According to PET-OMAD-S (machine-learned potential), ZnN2H4Te (P2_1, #4) has a cell volume per atom of 12.8 Å^3/atom. Experimentally, it has a volume of 13.15 Å³/atom (293 K, diffraction).
According to PET-OMat-S (machine-learned potential), ordered Hf0.25Zr0.75N (Cmmm, #65) (+0.8% biaxial strain in the (010) plane) has a cell volume per atom of 12.2 Å^3/atom.
According to r²SCAN, Ba2InVO6 (P4/mmm, #123) has a cell volume per atom of 13.6 Å^3/atom.
According to CHGNet 0.3.0+D3(BJ) (machine-learned potential), AlBN2 (Pmc2_1, #26) has a cell volume per atom of 8.0 Å^3/atom.
At the GGA-PBE level, Sc2AlN3 (P-3m1, #164) shows a cell volume per atom of 10.5 Å^3/atom.
At the vdW-DF-C09 level, LiCo3O6 (C2/m, #12) (-2% biaxial strain in the (001) plane) shows a cell volume per atom of 9.4 Å^3/atom.
At the r²SCAN level, Ir2PtPdSi4 (Pm) (+1.6% biaxial strain in the (001) plane) shows a cell volume per atom of 14.9 Å^3/atom.
According to GGA-PBE, Ca3SbVO7 (I4mm, #107) has a cell volume per atom of 13.1 Å^3/atom.
At the GGA-PBE level, GaN shows a cell volume per atom of 11.8 Å^3/atom. Measurements on it find a volume of 11.52 Å³/atom (diffraction).
According to r²SCAN, MoC (Cmcm) has a cell volume per atom of 11.3 Å^3/atom.
According to PBE+D3, Sn2Si2CGe3 (Pm, #6) has a cell volume per atom of 22.0 Å^3/atom.
According to r²SCAN, Pt3CoSiGe3 (Pm, #6) has a cell volume per atom of 15.1 Å^3/atom.
At the SCAN level, BiSb (R3m) shows a cell volume per atom of 32.5 Å^3/atom.
According to GGA-PBEsol, Zn3S2Se (P3m1, #156) has a cell volume per atom of 20.3 Å^3/atom.
At the DFT-LDA level, epsilon-Hf3N2 shows a cell volume per atom of 13.3 Å^3/atom.
At the GGA-PBEsol level, LuGaO3 (P63/mmc) shows a cell volume per atom of 11.7 Å^3/atom.